First-principles data

[r2SCAN meta-GGA] BaCuScTe3 (Cmcm), ISPIN = 1: energy of formation = -1.36 eV per atom
[r2SCAN meta-GGA] BiThTe (P4/nmm): calculated band gap = 0.00 eV
[G₀W₀@r²SCAN] CsTlO2 (P63/mmc): calculated band gap by G0W0 = 2.21 eV
[r2SCAN meta-GGA] monazite-type CaSeO4 (P21/c): volume = 13.1 Å³ per atom
[r2SCAN meta-GGA] Nb4ReAl3 (I4/mcm): density = 8.02 g/cm³, cohesive energy = 5.83 eV/atom, states at Fermi level = 0.43 per eV per atom
[r²SCAN+rVV10] Ag3SnSe4 (I-42m): elongation of the equilibrium shape = 1, flatness of the equilibrium shape = 1.05, share of the equilibrium shape on its main form of face = 42 %, mean surface energy of the equilibrium shape = 0.43 J/m², formation energy of a 5 nm particle = -0.104 eV per atom, sphericity of the equilibrium shape = 0.96
[DD-RSH-CAM, as a correction to r²SCAN+rVV10] (100)-oriented Hg3OCl4 surface (P213) (remark: about 0.5 eV more on a face of like energy): electron affinity by DD-RSH-CAM = 4.81 eV, ionisation energy by DD-RSH-CAM at the most stable face = 8.73 eV
[r²SCAN+U] Mg3Fe3(AsO4)4 (P21/c): density = 4.08 g/cm³, energy above competing phases = 51 meV/atom
[r²SCAN+rVV10] Ca2AgO2Br2 (I4/mmm): net moment = 0.00 μB per atom
[r²SCAN+rVV10] SO3 (P21/c): shear modulus = 11 GPa, Young's modulus = 28 GPa
[r2SCAN meta-GGA] Re3Co (P63/mmc): mean energy of a set of vacancies = 3.18 eV
[r2SCAN meta-GGA] Ce3Rh4 (R-3), (41-50) surface: surface energy = 1.12 J/m²
[HSE06 hybrid DFT] ordered Ba0.875Sr0.125GeO3 (P1): calculated band gap = 5.45 eV
[r²SCAN+rVV10] Sr2Bi2Se5 (P-3m1): volume = 29.7 Å³ per atom
[r²SCAN+rVV10] ordered HgGe0.5Si0.5As2 (I-4): volume = 24.4 Å³ per atom
[PBEsol ΔSCF, scaled to measurement] Sr4Al6O12Te (I-43m): estimated energy of Ce³⁺'s lowest 4f-5d absorption = 3.79 eV
[r2SCAN meta-GGA] MoSi (P4/nmm), dilute limit of As doping: heat of solution of As = 0.03 eV, heat of solution of As at saturation = 0.36 eV, change of volume by one atom of As = 2.6 Å³
[r2SCAN meta-GGA] K4IrO5 (C2): density = 3.92 g/cm³, cohesive energy = 3.79 eV/atom
[r2SCAN meta-GGA] CsBiNb2O7 (Pmc21): bulk modulus = 63 GPa
[r2SCAN meta-GGA] GdZn2 (Imma): largest atomic moment = 7.25 μB, magnetisation = 1.50 T, size of the spin polarisation at Fermi level = 14 %, lead of parallel spins over the best other order = 13 meV per magnetic atom
[HSE06 hybrid DFT] MgMo2O7 (P21/c): calculated least direct gap = 5.11 eV, calculated band gap with spin-orbit coupling = 5.11 eV
[HSE06 hybrid DFT] defect chalcopyrite HgGa2Te4 (I-4): calculated band gap = 1.47 eV
[r2SCAN meta-GGA] GdYAl (Pnma): calculated band gap = 0.00 eV
[HSE06 hybrid DFT] Sr3SiO5 (P4/ncc): calculated least direct gap = 5.59 eV
[r2SCAN meta-GGA] Mn5Ge2Si (Cmcm): bulk modulus = 123 GPa
[r2SCAN meta-GGA] YbMo6S8 (R-3) (remark: the magnetic order is undecided): largest atomic moment = 0.36 μB, magnetisation = 0.02 T, size of the spin polarisation at Fermi level = 42 %, lead of parallel spins over the best other order = 2 meV per magnetic atom [expt.: ordered moment = 1.7 μB (Chevrel phase, for Yb, on Yb3+ ions only, about half of the Yb, Mössbauer spectroscopy)]
[r2SCAN meta-GGA] (100)-oriented KCl surface: surface energy = 0.15 J/m² [expt.: surface energy = 0.11 J/m² ((100) face, fracture energy, fracture experiments)]
[r2SCAN meta-GGA] (210)-oriented TiIrGe surface (Pnma), slab: large: adsorption energy of F by r2SCAN = -1.637 eV
[DFT (PBEsol)] LiSrHf7O16 (P1): bulk modulus = 166 GPa
[r2SCAN meta-GGA] ScC (I4/mmm): volume = 14.0 Å³ per atom
[r2SCAN meta-GGA] elpasolite-type (NH4)2NaAlF6: net moment = 0.00 μB per atom
[r2SCAN meta-GGA] (10-1)-oriented Lu11Y12PdO24(O2)12 surface (Cm): surface energy = 1.10 J/m²